MgCo2BiO6 (space group R3), at 4 GPa / TM / density of states within about 0.2 eV of the Fermi level: 0.373 states/eV per atom
BaPbAl4S8 (space group P422), +3% biaxial strain in the (100) plane / LDA / calculated smallest direct gap: 2.853 eV
TbPtC2 (space group Amm2) / SevenNet-0 (machine-learned potential) (remark: without LO-TO splitting) / highest zone-center phonon: 1355 cm⁻¹
ordered Zr0.5Ti0.5O2 (space group I4_1md), at 6 GPa / revTPSS / electron effective mass: 1.14 electron masses
NiPd3 (space group Cmmm) / PET-OMat-S (machine-learned potential) / shear modulus (Hill average): 53.71 GPa / Young's modulus (Hill average): 145.1 GPa / Poisson's ratio (Hill average): 0.351 / longitudinal speed of sound in a polycrystal: 4.616 km/s / transverse speed of sound in a polycrystal: 2.214 km/s / elastic Debye temperature: 305.2 K
RuRh8 (space group I4/mmm), -2% biaxial strain in the (001) plane / PBEsol / calculated band gap: 0.0 eV
Ga2AsBi (space group I-42d) / HSE06 / volume: 27 Å³ per atom
Li2SnSTe2 (space group P3m1) / r2SCAN / bulk modulus: 31 GPa
nitrogen(IV) oxide (space group P-1), at 4.5 GPa / r²SCAN+D3(BJ) / volume: 11 Å³ per atom; vs observed: NO2 (P21/c) at ambient pressure: volume 13.54 Å³/atom (228 K, diffraction)
ordered AgIn0.5Ga0.5O2 (space group P-3m1) / LDA / electron effective mass: 0.30 electron masses
Cu3NbSeTe3 (space group R3m) / MGGAC / electron effective mass: 1.06 electron masses
Rh4Fe (space group R-3m) / PBEsol (remark: without LO-TO splitting) / highest zone-center phonon: 285 cm⁻¹